Computed values

Cs₃KAu₂P₂ (Pm), neutral gold-on-potassium antisite, 32-atom supercell, elemental reference states by PBEsol -> formation energy E_f 1.18 eV
AgCuCdGeSe₄ (I4̄), thallium at the cadmium position, 1 in every 4 substituted by vdW-DF2 (remark: doubtful: it includes the strain energy of another functional's geometry) -> energy of substitution 0.77 eV
magnesium telluride (MgTe) (Fm3̄m) by TM -> strong optical absorption onset E_onset at 10 μm⁻¹ 2.689 eV, R at 589 nm 30.23 %, real part of the complex refractive index at 589 nm 3.442, imaginary refractive index (589 nm) 0.002, real part of the complex refractive index at 193 nm 1.391, imaginary refractive index (193 nm) 2.702
Hf2TiSnS8 (P3m1), neutral Sn-on-Hf antisite (site 2 of 2), 36-atom cell by HSE06+D3(BJ) -> calculated width of the largest electronic gap close to EF 1.162 eV, calculated ε(lowest unoccupied) − ε(highest occupied) 1.162 eV
PtSi₂ (Pnnm) by r2SCAN -> average DOS within approximately ±0.2 eV of the Fermi level 0.313 states/eV per atom
MgCdZnSe3 (P3m1), (11-20) surface, 8.3 Å film by HSE06 -> electron affinity χ 3.63 eV
(110) Sc₃BiTe₂ surface (I4/mmm), thickness t = 5.8 Å by PBEsol -> surface formation energy 0.37 J/m2
(112̄0) LaYPS surface (R3m), thickness t = 10.1 Å by HSE06 -> electron work function 2.54 eV
MgCdZn6Se8 (P-4m2), neutral Se vacancy (next to 1 Cd and 3 Zn), 32-atom cell by HSE06 -> calculated width of the largest electronic gap close to EF 2.404 eV, calculated ε(lowest unoccupied) − ε(highest occupied) 2.404 eV
Pd₃AuBi₆Sb₂ (R3̄), mercury at the gold position, 1 in every 4 substituted by PBEsol -> average DOS within approximately ±0.4 eV of the Fermi level 0.447 states/eV per atom
Mg₁₀LaPd₂ (P1̄), neutral hydrogen in an interstitial position, 26-atom supercell, elemental reference states by r2SCAN -> formation energy E_f -0.26 eV
ruthenium (Ru) (R3̄m), (0001) facet, thickness t = 4.3 Å by OFR2 -> electron work function 5.01 eV; vs experimental value: Ru (P63/mmc): work function 5.4 eV ((0001) face)
(112̄0) Ba₂Pd₆AlSb surface (R3̄m), thickness t = 13.7 Å by SevenNet-0 (machine-learned potential) (remark: doubtful: the cells may differ in a second way, such as a distortion that only some of them made, so their differences needn't come from the stated change) -> surface formation energy 0.65 J/m2
(110) zinc-blende aluminum arsenide surface (F4̄3m), thickness t = 12.1 Å by SCAN -> IP 5.60 eV; vs experimental value: AlAs (F-43m): ionisation energy 6 eV
lithium niobate (LiNbO₃) (Pm), nitrogen at the oxygen position (2-fold site), 1 in every 18 substituted by PBEsol -> total magnetization of the cell 1 μ_B, maximum site-projected spin moment 0.467 μ_B
BSiGeP (P4̄) by PBEsol (remark: doubtful: the gap is so narrow that the bands may be inverted) -> me* 0.30 m₀
(001) PdAgF₄ surface (P2₁/c), thickness t = 8.4 Å by SevenNet-l3i5 (machine-learned potential) -> surface formation energy 0.18 J/m2
CoC₄N₂H₄Cl₂, free-standing 2D crystal by r2SCAN (remark: doubtful: the run may have ended in a false, metastable or unconverged electronic or spin state) -> IP 5.27 eV
CsCd₄P₃ (P4/mmm), tellurium at the phosphorus position (4-fold site), 1 in every 12 substituted by MS-PBEl -> calculated width of the largest electronic gap close to EF 0.308 eV, calculated ε(lowest unoccupied) − ε(highest occupied) 0.000 eV
FePd₄ (I4/m) by MACE-MPA-0 (machine-learned potential) -> GH 58.43 GPa, E_VRH 156.9 GPa, C11 226.3 GPa, C12 119.7 GPa, C13 151.0 GPa, C33 203.0 GPa
Hf₄Ir₄Co₂Ni₂AlGa₃ (Fmm2) by PBEsol+DMFT -> largest long-lived d-shell local moment in the paramagnetic state 0.755 μ_B, largest instantaneous d-shell magnetic moment 1.555 μ_B, quasiparticle mass enhancement factor m*/mb 1.902
CuC₄N₂H₄Cl₂ (C2/m), free-standing 2D crystal, 1L by BEEF-vdW -> net magnetization 0.08 μB/atom
CdZnGe₂As₄ (I4̄) by ωB97X -> calculated width of the largest electronic gap close to EF 4.492 eV, calculated ε(lowest unoccupied) − ε(highest occupied) 4.492 eV
AgCd₂GaS₂Se₂ (Pm), germanium at the gallium position, 1 in every 4 substituted by PET-OMAD-S (machine-learned potential) -> energy of substitution 0.70 eV